Li8Bi2PdO10 (C2/m): theory against experiment

Volume. Calculations give 10.3 Å³/atom with r²SCAN and 10.35 Å³/atom with the RPA on the volume (on PBEsol's orbitals). Experiment gives 10.37 Å³/atom (diffraction).